DFT results

Within HSE, InAlCuAgTe<sub>4</sub> (I-4, No. 82) is found to have a computed direct gap E<sub>g</sub>,dir of 1.015 eV.
Within revTPSS, Cu<sub>3</sub>AsS<sub>4</sub> (P-43m, No. 215) is found to have a formation energy of 0.1 eV/atom. Experiment gives Cu3AsS4 (Pmn21) a formation enthalpy of -172.2 kJ/mol (powder, 298 K, EMF).